## baddeleyite-type scandium oxyfluoride
r2SCAN results
electronic dielectric constant: 3.51
min. optical phonon freq.: 88 cm-1
highest Γ-point phonon frequency including LO–TO splitting: 733 cm-1
greatest of the three principal refractive indices: 1.94
largest principal Born effective charge of Sc: 3.99 e

## BiSbOS₂ (space group P4/nmm)
r2SCAN+rVV10 results
me*: 0.17 m_0

## ditantalum boride (space group I4/m)
r2SCAN results
volume: 13.6 Å^3/atom
experiment: Ta2B (I4/mcm): volume 13.56 Å³/atom (diffraction)

## SbOBr (space group P21/m)
r2SCAN+D4 results
magnetization M: 0.00 μB/atom

## PtSbTe (space group P2₁3)
r2SCAN, from the optical spectrum results
plasma frequency of the conduction electrons: 3.97 eV

## Na₂Li₇As₃ (space group P4/mmm)
r2SCAN, of the electrons alone, at long wavelengths results
n: 2.648
linear birefringence: 0.004

## CsYHgSe₃ (space group Cmcm)
r2SCAN+rVV10 results
mh* along the heaviest direction: 4.62 m_0
splitting between the top two valence bands at the VBM: 0.13 eV
minimum energy separation to the next conduction band for states near the CBM: 0.73 eV
minimum splitting between the top two valence bands near the VBM: 0.06 eV

## ZrHCl₂ (space group Cmcm)
r2SCAN results
minimum plasma frequency over polarization directions: 0.29 eV
solar-weighted absorptance of a planar surface: 71 %
quasi-static Q_LSPR (−ε1/ε2) at 633 nm: 0.00
reflectance (633 nm): 34 %
luminous transmittance in daylight (10 nm film): 98 %

## Ti₅Tc₂Zn (space group P4/mmm)
r2SCAN results
crystal density: 6.65 g/cm³
E_compound − E_competing phases: 31 meV atom⁻¹
cohesive energy (E_coh): 5.04 eV atom⁻¹
N(EF): 0.91 per eV per atom

## Zn(OH)Br (space group Pna2₁)
r2SCAN results
electronic dielectric constant: 3.10

## CsNa₂CuO₂ (space group Pnnm), temperature: 300
r2SCAN results
lattice thermal conductivity along the most conductive direction at 300 K (BTE, r2SCAN): 1.63 W/(m·K)
lowest principal lattice thermal conductivity at 300 K from the phonon Boltzmann equation with r2SCAN force constants: 1.24 W/(m·K)
κL,max/κL,min at 300 K (r2SCAN, BTE): 1.32
r2SCAN-BTE orientationally averaged lattice thermal conductivity at 300 K in the isotopically pure limit: 1.46 W/(m·K)
mode-averaged phonon linewidth normalized by frequency at 300 K with the r2SCAN meta-GGA: 4.2 %
proportion of the phonon thermal conductivity due to interband tunnelling at 300 K in r2SCAN: 14 %

## chalcopyrite copper gallium telluride
the Wannier-Mott model (on r2SCAN's masses and permittivity) results
exciton Bohr radius (Wannier-Mott model): 114.6 Å
Wannier-Mott exciton binding energy: 0.005 eV

## HfFeRu₂ (space group Fm-3m)
r2SCAN results
crystal density: 12.04 g/cm³
E_compound − E_competing phases: 83 meV atom⁻¹
cohesive energy (E_coh): 6.25 eV atom⁻¹
N(EF): 0.66 per eV per atom

## elpasolite K₂NaCrF₆
r2SCAN+U results
remark: the magnetic order is undecided
site magnetic moment (max.): 2.40 Bohr magnetons
magnetic polarization J: 0.25 T
magnetic energy difference ΔE = E_other − EFM (lowest-energy other order): 0.0 meV per magnetic atom

## Li₂ThN₂ (space group P-3)
r2SCAN results
crystal density: 6.98 g/cm³
E_compound − E_competing phases: -118 meV atom⁻¹
cohesive energy (E_coh): 4.95 eV atom⁻¹
experiment: density 6.95 g/cm³ (X-ray density)

## RbPaCl₆ (space group R-3)
r2SCAN+rVV10 results
crystal density: 3.73 g/cm³
E_compound − E_competing phases: -94 meV atom⁻¹
cohesive energy (E_coh): 4.23 eV atom⁻¹

## rubidium lead fluoride (space group R3c)
r2SCAN results
static εr: 11.7

## Hf₃TaC₄ (space group R-3m)
r2SCAN results
volume: 12.1 Å^3/atom

## inverse spinel Zn2SnO4 (space group Imma)
evGW0 results
calculated VBM–CBM gap: 3.55 eV

## Sn₂SiF₈ (space group C2)
r2SCAN+rVV10 results
crystal density: 4.63 g/cm³
E_compound − E_competing phases: -10 meV atom⁻¹
cohesive energy (E_coh): 4.60 eV atom⁻¹

## ThZrF8 (space group P-4)
r2SCAN results
volume: 12.5 Å^3/atom

## ThBiSb (space group I4/mmm)
r2SCAN results
line resistivity at 8 nm linewidth and 300 K (square cross-section, r2SCAN): 41.9 μΩ·cm

## uranium(VI) oxide (space group P-1)
r2SCAN+D4 results
volume: 13.2 Å^3/atom
experiment: UO3 (Pm-3m): volume 17.82 Å³/atom (diffraction)

## Ta₂TcOs (space group Fm-3m)
phonons alone in r2SCAN, at 300 K results
electron mean free path λ at 300 K (r2SCAN): 4.2 nm

## HgCd₂Br₆ (space group C222)
r2SCAN+rVV10 results
crystal density: 5.10 g/cm³
E_compound − E_competing phases: 78 meV atom⁻¹
cohesive energy (E_coh): 2.17 eV atom⁻¹

## Nb₂Pt₂GaAl (space group P-4m2)
HSE06 results
remark: without LO-TO splitting
top zone-centre optical mode: 327 cm-1

## fergusonite LuNbO4 (space group C2/c)
HSE06 results
calculated smallest valence-to-conduction band separation at the same k-point: 5.41 eV
crystal density: 7.73 g/cm³
E_compound − E_competing phases: -91 meV atom⁻¹

## sodium aluminum fluoride (space group R3)
PBEsol results
crystal density: 2.86 g/cm³
experiment: Na3AlF6 (monoclinic, P21/c): density 2.9 g/cm³ (293 K)

## CsCd₂ (space group Imma)
a learned potential, on a structure that the potential relaxed and DFT didn't results
MLIP-relaxed volume (no DFT relaxation): 35.38 Å^3/atom
MLFF formation energy E_form of the MLFF-optimised structure without DFT re-optimisation: 0.009 eV atom⁻¹
MLP-predicted formation energy with respect to competing phases for a structure relaxed by the MLP only, without DFT: 61 meV atom⁻¹

## Cs₂MnVI₆ (space group Fm-3m)
r2SCAN+U results
magnetization M: 0.80 μB/atom

## PtBr₂F (space group Immm)
optB86b-vdW results
volume: 22.3 Å^3/atom

## Cs3Pb2F7 (space group Pc)
r2SCAN results
electronic dielectric constant: 2.61
lowest zone-centre optical mode frequency: 13 cm-1
highest Γ-point phonon frequency including LO–TO splitting: 410 cm-1
average frequency ω_avg of the polar lattice vibrations: 83 cm-1